First-principles data

compound	symmetry	system	theory	remark	result	lab value
tetragonal Ga2VZn	I-4m2	-	PET-MAD-S 1.6 (machine-learned potential)	-	bulk modulus 120 GPa	-
hexagonal Al3Co2Ti3	P-62m	-	hybrid DFT (HSE06)	without LO-TO splitting	highest zone-center phonon frequency 375 cm-1	-
SnHfMoS6	P3m1	at 2 GPa	PBEsol+DMFT	-	largest lasting moment of a d shell in the paramagnet 0.374 μB; largest instantaneous moment of a d shell 1.889 μB; mass enhancement of the quasiparticles 1.345	-
MnAg2Sn	Fm-3m	-	PBEsol+DMFT	-	largest lasting moment of a d shell in the paramagnet 3.802 μB; largest instantaneous moment of a d shell 3.871 μB	-
Hf4MgC2As	P-6m2	-	PET-OMat-S (machine-learned potential)	-	bulk modulus 120 GPa	-
trigonal Mg3Se5TeZn3	P3m1	constrained to the Cd3Zn3Se5Te lattice	DFT (PBEsol)	-	onset of strong absorption (10 per μm) 2.879 eV; reflectance at 589 nm 23.22 %; refractive index at 589 nm 2.838; extinction coefficient at 589 nm 0.233; refractive index at 193 nm 1.968; extinction coefficient at 193 nm 2.087	-
VOCl	-	sheet, +2.4% biaxial strain in its plane	DFT (r2SCAN)	-	electron affinity 5.6 eV	-
CoNiInSb	Pmma	+3% biaxial strain in the (100) plane	PBEsol+DMFT	-	largest lasting moment of a d shell in the paramagnet 0.590 μB; largest instantaneous moment of a d shell 1.478 μB; mass enhancement of the quasiparticles 1.992	-
tetragonal Co3Sc2Zr	P4/mmm	-	MACE-MPA-0 (machine-learned potential)	-	lowest optical phonon at the zone centre (negative if imaginary) 83.65 cm⁻¹	-
tetragonal IrRu2Sc	P4/mmm	-	DFT (PBEsol)	-	elastic Debye temperature 377.5 K	-
tetragonal BiIn2P	P-4m2	-	PBEsol+D3	-	formation energy 0.0 eV/atom	-
tetragonal RuSn2	P4/mmm	-	DFT (PBEsol)	-	formation energy -0.1 eV/atom	-
orthorhombic Ge3Ni2Pd4	Amm2	(001) in-plane biaxial strain of +1%	DFT (PBEsol)	-	volume 14 Å³/atom	-
monoclinic Co6IrRh3Ru4	Pm	-	DFT (r2SCAN)	-	formation energy 0.1 eV/atom	-
chalcopyrite AgAlS2	-	-	hybrid DFT (HSE06)	-	volume 21 Å³/atom	volume = 20.80 Å³/atom (diffraction)
Ni3Cu	Pmmn	-	DFT (PBEsol)	-	density of states within about 0.2 eV of the Fermi level 1.434 states/eV per atom; spin polarisation near the Fermi level -69.80 %; shear modulus (Hill average) 79.40 GPa; Young's modulus (Hill average) 211.9 GPa; largest spin moment on one atom 0.515 μB; Poisson's ratio (Hill average) 0.334	-